- wurtzite BP (space group P63mc): MS2 calculated direct gap Eg,dir 3.457 eV [experiment: BP (F-43m): smallest direct gap = 4.25 eV (film, photo- and electroreflectance)]
- diamond cubic tin, (001)-plane biaxial strain: +4.5%: DFT (r2SCAN) mass density 5.327 g/cm³, average nearest-neighbor distance 2.891 Å, smallest first-neighbour distance of tin 2.891 Å, longest Sn bond length in the first coordination shell 2.891 Å, lattice strain perpendicular to the (001) planes -4.334 % [experiment: unstrained Sn (grey, diamond, Fd-3m): density = 5.75 g/cm³ (298 K)]
- α-LiAlO2 (space group R-3m): DFT-PBEsol mass density 3.401 g/cm³, average nearest-neighbor distance 1.962 Å, a-axis lattice constant 2.803 Å, c 14.19 Å, average distance from the Al site to its 6 nearest neighbors 1.915 Å [experiment: density = 3.4 g/cm³ (α, theoretical density), a = 2.799, c = 14.18 Å (α)]
- ScInN2 (space group P3m1): MACE-MPA-0 (machine-learned potential) bulk modulus 110 GPa
- zinc-blende ZnS, under 4.5 GPa pressure: WC atomic volume 18.3 Å³/atom [experiment: ZnS (F-43m) at ambient pressure: volume = 19.84 Å³/atom (diffraction)]
- cubic intermetallic TaNb₃ (space group Fm-3m): DFT-PBEsol bulk modulus 190 GPa
- α-quartz silicon dioxide (space group P3₁21): DFT-PBEsol mass density 2.578 g/cm³, average nearest-neighbor distance 1.621 Å, a-axis lattice constant 4.958 Å, c 5.453 Å, minimum nearest-neighbour distance for Si 1.621 Å [experiment: density = 2.655 g/cm³ (quartz, given as specific gravity), a = 4.91, c = 5.4 Å (low quartz (trigonal), low-temperature form, called beta in source)]
- tetragonal intermetallic AgAl₃ (space group P4/mmm): EAM (force field) atomic volume 16.6 Å³/atom
- L21 ScAg₂In: PET-OMAD-S (machine-learned potential) (remark: without LO-TO splitting) highest-frequency Γ mode without LO–TO splitting 201 cm^-1
- PdPtGe (space group I-4m2): DFT-PBEsol a-axis lattice constant 3.974 Å, c 6.173 Å, mass density 12.74 g/cm³, average nearest-neighbor distance 2.516 Å
- trigonal WTaCSi (space group P3m1): DFT (r2SCAN) atomic volume 13.1 Å³/atom
- trigonal ditantalum silicide (space group P-3m1): DFT (r2SCAN) atomic volume 17.5 Å³/atom
- D022 TiAl3 (space group I4/mmm), at 3 GPa: EAM (force field) (remark: doubtful: it relaxed to a cell whose proportions differ from the given one's by over 8%; without LO-TO splitting) highest-frequency Γ mode without LO–TO splitting 408 cm^-1
- cubic CaMgGe (calcium magnesium germanide) (space group F-43m): PET-OMAD-S (machine-learned potential) arithmetic mean of the Voigt and Reuss shear moduli 26.64 GPa, Hill-averaged Young's modulus 66.93 GPa, ω_max(Γ) of the simulation cell 264.1 cm^-1, mixing enthalpy with respect to Fm-3m Mg₂Ge and Fm-3m Ca₂Ge -66.37 meV/atom, isotropic Poisson ratio (VRH) 0.256, longitudinal sound velocity vl (polycrystalline) 5.202 km s⁻¹
- tetragonal GaAl₂BN₄ (space group I-42m): PET-MAD-S 1.6 (machine-learned potential) arithmetic mean of the Voigt and Reuss shear moduli 150.7 GPa, Hill-averaged Young's modulus 369.2 GPa, elastic stiffness coefficient c11 351.2 GPa, elastic stiffness coefficient c12 156.3 GPa, elastic stiffness coefficient c13 162.9 GPa, elastic stiffness coefficient c33 347.6 GPa
- CsCl-type YZn: optB88-vdW (remark: without LO-TO splitting) highest-frequency Γ mode without LO–TO splitting 139 cm^-1